{"compound": "ordered NbWS3.5Se0.5", "space_group": "#6", "method": "GFN1-xTB (tight binding)", "volume [Å³ per atom]": 16.8}
{"compound": "CoRuSi4", "space_group": "#123", "method": "DFT-LDA", "volume [Å³ per atom]": 13.3}
{"compound": "CuAg2TeS3Cl", "space_group": "Cm", "method": "GGA-PBE", "volume [Å³ per atom]": 23.9}
{"compound": "ordered Hf0.25Zr0.25Ti0.5O2", "space_group": "#8", "method": "GGA-PBEsol", "volume [Å³ per atom]": 12.7}
{"compound": "PtNiGeSi", "space_group": "#99", "method": "MACE-MPA-0 (machine-learned potential)", "volume [Å³ per atom]": 14.1}
{"compound": "La3Sc", "space_group": "#221", "method": "MACE-MPA-0 (machine-learned potential)", "volume [Å³ per atom]": 33.8}
{"compound": "rock-salt YN", "space_group": "#225", "method": "GGA-PBEsol", "volume [Å³ per atom]": 14.3, "expt.": "volume 14.65 Å³/atom (diffraction)"}
{"compound": "Hf2TiC3", "space_group": "#164", "method": "GGA-PBE", "volume [Å³ per atom]": 11.8}
{"compound": "ordered Ba0.5Sr0.5Zr0.5Ti0.5O3", "space_group": "#216", "method": "SevenNet-0 (machine-learned potential)", "volume [Å³ per atom]": 13.8}
{"compound": "ordered SiSe1.5S0.5", "space_group": "#8", "method": "PBE+D3(BJ)", "volume [Å³ per atom]": 26.2}
{"compound": "Ti2ZrCN2", "space_group": "#139", "method": "PET-OMAD-S (machine-learned potential)", "volume [Å³ per atom]": 10.5}
{"compound": "CoNiSbI", "space_group": "#156", "method": "PET-OMat-S (machine-learned potential)", "volume [Å³ per atom]": 19.0}
{"compound": "D03 Mg3La", "method": "PET-OMAD-S (machine-learned potential)", "volume [Å³ per atom]": 26.0, "expt.": "volume 26.29 Å³/atom (diffraction)"}
{"compound": "Zr2GeSi3N8", "space_group": "R-3m", "method": "revPBE", "volume [Å³ per atom]": 10.6}
{"compound": "ordered Hf0.5Zr0.5O2", "space_group": "#59", "method": "GGA-PBEsol", "volume [Å³ per atom]": 11.0}
{"compound": "PtCdAl4", "space_group": "#166", "method": "PET-OMat-S (machine-learned potential)", "volume [Å³ per atom]": 19.3}